Computed values

Calculations on MgLa2SiO6 (space group I4/m, No. 87) ((001) biaxial strain, ε = -1.2%) with mBEEF yield a volume of 11 Å³ per atom.
Calculations on MgZn3Te4 (space group R3m) with vdW-DF-cx+U yield a volume of 29 Å³ per atom.
Calculations on LiInTe2 (space group P-3m1) (at 2 GPa) with DFT-PBEsol yield a volume of 25 Å³ per atom.
Calculations on Ti2CuAl9 (space group P-3m1, No. 164) with EAM (force field) yield a volume of 16 Å³ per atom.
Experiment gives MnFe2Si (Fm-3m) a volume of 10.92 Å³/atom (diffraction). With DFT-r2SCAN, we obtain for MnFe2Si (space group Fm-3m) a volume of 11 Å³ per atom.
Calculations on CaCdF4 (space group P4/mmm, No. 123) with r2SCAN+D4 yield a volume of 13 Å³ per atom.
Calculations on InGaAl4N3P3 (space group Cm) (+1.5% uniaxial strain along [100]) with DFT-HSE06 yield a volume of 16 Å³ per atom.
Calculations on ordered Ba0.5Ca0.5ZnGe (space group P-3m1, No. 164) with AM05 yield a volume of 24 Å³ per atom.